Formula	Space group	System	Theory	low-frequency dielectric constant	expt.
Na<sub>3</sub>AsS<sub>3</sub>	#161	-	PBEsol	12.1	-
Sc3Al2InN6	P31m	on the lattice of Ga3Al2InN6	PBEsol	10.8	-
Li2ZrF6	P-31m	+1% biaxial strain in the (0001) plane, other dimensions held	PBEsol	10.2	-
15R-SiC	-	-	PBE	10.5	static permittivity 9.66 (15R, in the basal plane, 300 K)
La<sub>2</sub>O<sub>3</sub>	#191	-1% biaxial strain in the (0001) plane	PBEsol	18.6	unstrained La2O3 (hexagonal, P-3m1): static permittivity 30
double perovskite WZnBa<sub>2</sub>O<sub>6</sub>	-	-	PBEsol	30.7	static permittivity 29.1 (ceramic, at 6.8 GHz, sintered at 1330 C)
Ga3AlN4	P-43m	-	PBE	10.2	-
tetragonal ZnF<sub>2</sub>	-	+1.5% shear strain between [001] and [100]	PBE	8.6	-
rock-salt AgCl	Fm-3m	on the lattice of NaCl	PBE	22.2	unstrained AgCl (Fm-3m): static permittivity 11.2 (298 K, at 1 MHz)
scheelite-type VLuO<sub>4</sub>	-	-	PBEsol	16.6	-
zinc blende ScN	-	-	r²SCAN	12.5	ScN (Fm-3m): static permittivity 29.5 (film, spectroscopic ellipsometry)
fluorite CaF<sub>2</sub>	-	-	PBEsol	8.1	static permittivity 6.8 (fluorite)